compound & space group & case & functional & remark & result & experiment \\
\hline
LaPtAsO$_6$ & P312, trigonal & - & vdW-DF-cx & - & harmonic mean of the directional hole effective masses 2.293 m₀ & - \\
Zn2SnGeN4 & Pc & - & HSE06 hybrid DFT & - & highest Gamma-point phonon wavenumber of the calculated cell 753.0 cm⁻¹; formation energy referenced to the Pna21 phases of ZnGeN$_2$ and ZnSnN$_2$ 4.332 meV per atom & - \\
MoAg & P2$_1$/m, monoclinic & - & r2SCAN meta-GGA & - & e-ph coupling constant 0.389; electron mean free path at 300 K 7.283 nm & - \\
Na4IrO4 & C2/m & - & vdW-DF-C09 & - & net magnetic moment μ 0.33 Bohr magnetons per atom & - \\
MoSi2-type AlAu$_2$ & - & - & r2SCAN meta-GGA & - & ρ$_{calc}$ 14.23 g/cm^3; average nearest-neighbor distance 2.732 Å; a 3.337 Å; c-axis lattice parameter 8.824 Å; mean distance between the aluminum site and the 10 closest atoms 2.793 Å & - \\
AlVO4 & F-43m & +2% biaxial strain in the (001) plane, other dimensions held & r2SCAN meta-GGA & - & calculated lowest direct bandgap 3.785 eV & - \\
WNi3Cd2 & P4/mmm & - & r2SCAN meta-GGA & without LO-TO splitting & highest Γ-point phonon frequency 235 cm⁻¹ & - \\
Sn$_5$C & P-6m2, hexagonal & - & r2SCAN meta-GGA & - & D(E) averaged from about 0.4 eV below to about 0.4 eV above E$_F$ 0.308 states/eV per atom & - \\
Al2C & P-3m1 & - & HSE06 hybrid DFT & - & formation energy from the elements -0.06 eV atom⁻¹ & - \\
ZnTa3B8 & P6/mmm & - & r2SCAN+SOC & - & formation energy from the elements -0.44 eV atom⁻¹ & - \\
InB3N4 & Cm & - & SevenNet-l3i5 (machine-learned potential) & - & mean atomic volume 9.1 Å3/atom & - \\
Zn$_3$In$_2$O$_6$ & R3m, rhombohedral & - & DFT (PBEsol) & - & mean atomic volume 12.7 Å3/atom & - \\
RbCdIrBr$_4$Cl$_2$ & C2, monoclinic & - & r2SCAN meta-GGA & - & formation energy from the elements -1.16 eV atom⁻¹ & - \\
cubic Na3Sb & Fm-3m & -1% uniaxial strain along [001] & vdW-DF3-opt1 & - & energy difference ΔE with respect to the unstrained lattice 0.082 meV per atom; uniaxial normal stress (compression negative) -0.097 GPa & - \\
LuGaTe$_3$ & Cmc2$_1$, orthorhombic & - & PET-OMat-S+D3(BJ) (machine-learned potential) & without LO-TO splitting & highest Γ-point phonon frequency 216 cm⁻¹ & - \\
KHI$_2$ & R-3m, rhombohedral & - & SevenNet-0 (machine-learned potential) & doubtful: it relaxed to a cell whose proportions differ from the given one's by over 8% & mean atomic volume 50.4 Å3/atom & - \\
AgGaSTe & I212121 & - & r2SCAN meta-GGA & - & m$_e$* 0.13 m₀ & - \\
SrPbHf$_2$O$_6$ & Imm2, orthorhombic & [001] axis strained uniaxially by +2% & r2SCAN meta-GGA & - & longest Pb bond length in the first coordination shell 2.797 Å; strain averaged over the two transverse directions -0.547 % & - \\
Cd5MgSSe5 & R3 & - & PET-MAD-S 1.6 (machine-learned potential) & - & formation energy from the elements -0.89 eV atom⁻¹ & - \\
Pb$_2$MgSnTe$_4$ & R3m, rhombohedral & under biaxial strain of +2% in the (11-20) plane, other dimensions fixed & optB86b-vdW & - & calculated lowest direct bandgap 0.831 eV & - \\
Sn$_5$Pb$_3$Si$_2$ & Cm, monoclinic & - & PET-MAD-S 1.6 (machine-learned potential) & - & G$_H$ 18.09 GPa; polycrystalline Young's modulus (Hill) 47.53 GPa; Poisson's ratio (Hill) 0.314; isotropic aggregate V$_P$ 3.258 km/s; transverse acoustic velocity v$_T$ in polycrystalline form 1.698 km/s; Θ$_D$ (elastic) 175.2 K & - \\
MnHgCl$_2$ & C2/m, monoclinic & (010) plane strained biaxially by +0.8% & DFT (PBEsol) & - & a 6.201 Å; b-axis lattice constant 3.560 Å; ρ$_{calc}$ 5.237 g/cm^3; average nearest-neighbor distance 2.757 Å; minimum distance from Mn to its nearest neighbors 2.489 Å; longest Mn bond length in the first coordination shell 2.505 Å & - \\
SrCuGa & P6$_3$/mmc, hexagonal & - & DFT (PBEsol) & - & resistivity ρ at 300 K 21.2 μΩ-cm & - \\
YPd2Al3 & P6/mmm & -1.5% biaxial strain in the (10-10) plane & HISS & - & softest optical mode frequency at q = 0 (negative if unstable) 134.5 cm⁻¹ & - \\
MgLaAuP$_2$ & P3m1, trigonal & - & MVS & - & harmonic mean of the directional hole effective masses 0.353 m₀ & - \\
Cs$_2$PbBr$_2$ClI & I4mm, tetragonal & - & r2SCAN meta-GGA & - & average ε$_∞$ 3.334; orientationally averaged refractive index in the long-wavelength limit 1.826 & - \\
rhombohedral BaTiO3 & R3m & at 4 GPa & DFT (PBEsol) & - & bulk modulus B 156 GPa & BaTiO3 (rhombohedral perovskite, R3m): bulk modulus 124 GPa (175 K, high-pressure neutron powder diffraction) \\
SrBi$_2$O$_4$ & C2/m, monoclinic & under biaxial strain of +1.5% in the (100) plane, other dimensions fixed & rVV10 & - & energy difference ΔE with respect to the unstrained lattice 2.459 meV per atom; mean in-plane stress (negative in compression) 1.372 GPa & - \\
TlPN$_2$ & Fd-3m, cubic & in the CsPN$_2$ lattice & r2SCAN meta-GGA & without LO-TO splitting & highest Γ-point phonon frequency 1175 cm⁻¹ & - \\
Hf2Pd & I4/mmm & - & r2SCAN meta-GGA & - & bulk modulus B 146 GPa & - \\
YScCu$_2$Ga$_2$ & P-3m1, trigonal & 3 GPa & SevenNet-0 (machine-learned potential) & - & softest optical mode frequency at q = 0 (negative if unstable) 76.49 cm⁻¹ & - \\
Y2ZrScP2 & Immm & - & r2SCAN meta-GGA & - & mean atomic volume 20.9 Å3/atom & - \\